Calculations on Al<sub>2</sub>Ge<sub>2</sub>Se<sub>3</sub>S (space group Fmm2) with hybrid DFT (HSE06) yield an energy of formation of -0.55 eV/atom.
With optPBE-vdW, we obtain for BaAuSi (space group Pmma) (lattice parameters set to SrAuSi values) (remark: doubtful) a density of states within about 0.2 eV of the Fermi level of 0.361 states/eV per atom.
Calculations on Ti<sub>2</sub>InAl (space group I-4m2) with HISS+SOC yield a density of states within about 0.2 eV of the Fermi level of 0.325 states/eV per atom and a mean Fermi velocity of 3.252 10⁵ m/s.
With DFT (r2SCAN), we obtain for Hf<sub>2</sub>CdC (space group R3m) a volume of 17.6 Å³/atom.
Calculations on BaAuIn2Si (space group I4mm) with DFT (r2SCAN) yield a density of states within about 0.2 eV of the Fermi level of 0.310 states/eV per atom, a Drude plasma energy (mean over directions) of 4.321 eV, a Drude plasma energy (in the basal plane) of 4.977 eV, a Drude plasma energy (along c) of 2.544 eV, a resistivity times mean free path, ρλ (mean over directions) of 21.93 10⁻¹⁶ Ω m² and a resistivity times mean free path, ρλ (in the basal plane) of 16.83 10⁻¹⁶ Ω m².
With AM05, we obtain for Na<sub>2</sub>AuPO<sub>4</sub> (space group I-42m) a mean electron mass of 0.46 m_e.
With rev-vdW-DF2, we obtain for Ta<sub>3</sub>S<sub>2</sub> (space group I4/mmm) (remark: without LO-TO splitting) a top optical phonon of 304 cm-1.
Calculations on AuFe<sub>2</sub>Zn (space group P4/mmm) with PET-OMat-S (machine-learned potential) yield an elastic constant C44 of 77.48 GPa, a Poisson's ratio (Hill average) of 0.334, a longitudinal speed of sound in a polycrystal of 4.222 km/s, a transverse speed of sound in a polycrystal of 2.110 km/s and an elastic Debye temperature of 293.1 K.
Calculations on Pt3Ge2 (space group Cmcm) with r2SCAN-L yield a density of states within about 0.4 eV of the Fermi level of 0.381 states/eV per atom.
Calculations on MgZn3SSe3 (space group Pmm2) with DFT (PBEsol) yield a volume of 22.4 Å³/atom.
Calculations on sodium iodate (space group Pmn2<sub>1</sub>) with DFT (r2SCAN) yield a volume of 17.6 Å³/atom. In the lab, NaIO3 (Pna21) shows a volume of 14.94 Å³/atom (diffraction).
Calculations on zinc-blende boron phosphide with r2SCAN+rVV10 yield a volume of 11.6 Å³/atom. In the lab, BP (F-43m) shows a volume of 11.68 Å³/atom (diffraction).
Calculations on Sn3S4Se2 (space group C2/m) (-4.5% uniaxial strain along [010], other dimensions held) with r2SCAN+D3(BJ) yield an energy relative to the unstrained cell of 21.68 meV/atom and a uniaxial stress, positive in tension of -6.731 GPa.
With HSE06+BSE, we obtain for Ca2GeO4 (space group Fddd) (on the lattice of Sr2GeO4) a refractive index at 589 nm with excitons of 1.846.
With SevenNet-0 (machine-learned potential), we obtain for CdCoNiPb (space group F-43m) (lattice parameters set to CdRhNiPb values) (remark: without LO-TO splitting) a top optical phonon of 130 cm-1.
With hybrid DFT (HSE06), we obtain for nickel disilicide (space group I4/mcm) (lattice parameters set to NiAl<sub>2</sub> values) a calculated band gap of 0.00 eV.
Calculations on potassium sodium niobate (space group Pm) (-0.75% isotropic strain within the (001) plane) with vdW-DF yield a calculated smallest direct gap of 2.676 eV.
With DFT (r2SCAN), we obtain for RbPtO6Br (space group P312) a static permittivity of 8.0.
With DFT (PBEsol), we obtain for NaLiIn<sub>2</sub>Se<sub>4</sub> (space group I-4) (remark: without LO-TO splitting) a top optical phonon of 291 cm-1.
With DFT (PBEsol), we obtain for TaNbNi<sub>6</sub> (space group Cmmm) a density of states within about 0.4 eV of the Fermi level of 0.476 states/eV per atom, a shear modulus (Hill average) of 102.6 GPa, a Young's modulus (Hill average) of 269.3 GPa, a highest zone-centre vibration of the computed cell of 266.7 cm⁻¹, an energy of mixing from TaNi3 and NbNi3 in the I4/mmm structure of 0.171 meV/atom and a Poisson's ratio (Hill average) of 0.313.
Calculations on In<sub>4</sub>As<sub>3</sub>Sb (space group R3m) with DFT (r2SCAN) yield an energy of formation of -0.33 eV/atom.
With PET-MAD-S 1.6 (machine-learned potential), we obtain for SrZrV<sub>2</sub>O<sub>8</sub> (space group P-3m1) an elastic constant C44 of 25.17 GPa, a Poisson's ratio (Hill average) of 0.332, a longitudinal speed of sound in a polycrystal of 5.597 km/s, a transverse speed of sound in a polycrystal of 2.808 km/s and an elastic Debye temperature of 374.4 K.
Calculations on Fr<sub>2</sub>RbBiF<sub>6</sub> (space group Fm-3m) with DFT (r2SCAN) yield an energy of formation of -2.81 eV/atom.
With DFT (r2SCAN), we obtain for ScCdNi<sub>4</sub> (space group F-43m) a lattice constant a of 6.812 Å, a density of 8.241 g/cm³, a mean distance to the nearest neighbour of 2.541 Å, a shortest distance from Ni to its first shell of neighbours of 2.399 Å and a longest distance from Ni to its first shell of neighbours of 2.418 Å.